Task: estimate the SCAN result for In3NPAs in P3m1 (at 4 GPa).
Answer: mean density of states in a window of roughly ±0.2 eV centred on EF 0.098 states/eV per atom

Task: estimate the LDA result for Ag5Pd in Cmmm (+2.4% (100) biaxial strain, out-of-plane dimension fixed).
Answer: mean density of states in a window of roughly ±0.2 eV centred on EF 0.282 states/eV per atom

Task: estimate the r2SCAN result for C4Mo2NbTa in Pmm2.
Answer: mean density of states in a window of roughly ±0.2 eV centred on EF 0.438 states/eV per atom

Q: What does HSE06 give for CoPdPt2 in P4/mmm?
A: The mean density of states in a window of roughly ±0.2 eV centred on EF is 0.414 states/eV per atom, the electron spin polarization in an energy window around EF is -9.80 %, the shear modulus (VRH average) is 75.33 GPa, the polycrystalline Young's modulus (Hill) is 201.2 GPa, the stiffness matrix element C11 is 359.3 GPa and the stiffness matrix element C12 is 92.22 GPa.

Task: estimate the LDA result for Al3IrLa in I4mm.
Answer: mean density of states in a window of roughly ±0.2 eV centred on EF 0.606 states/eV per atom

Q: What does r2SCAN give for Mo3Cu2Al3 in P3m1 (on the lattice of Ta3Cu2Al3)?
A: The mean density of states in a window of roughly ±0.2 eV centred on EF is 0.675 states/eV per atom.

Q: What does rVV10 give for L12-ordered CoNi3?
A: The mean density of states in a window of roughly ±0.2 eV centred on EF is 1.602 states/eV per atom, the average electron speed at the Fermi level is 2.234 10⁵ m/s, the electron spin polarization in an energy window around EF is -80.26 % and the largest local magnetic moment (spin contribution) is 1.733 μ_B.
In the lab, CoNi3 (alloy, Fm-3m) shows an ordered moment of 1.9 μB (for Co, neutron diffuse scattering).

Task: estimate the rMS-RPBEl result for EuGe2-type barium disilicide (under uniaxial strain of -2.4% in the [11-20] direction, other dimensions fixed).
Answer: mean density of states in a window of roughly ±0.2 eV centred on EF 0.277 states/eV per atom, average electron speed at the Fermi level 5.677 10⁵ m/s, strain energy Es 6.037 meV atom⁻¹ and σ (uniaxial, tension positive) -3.167 GPa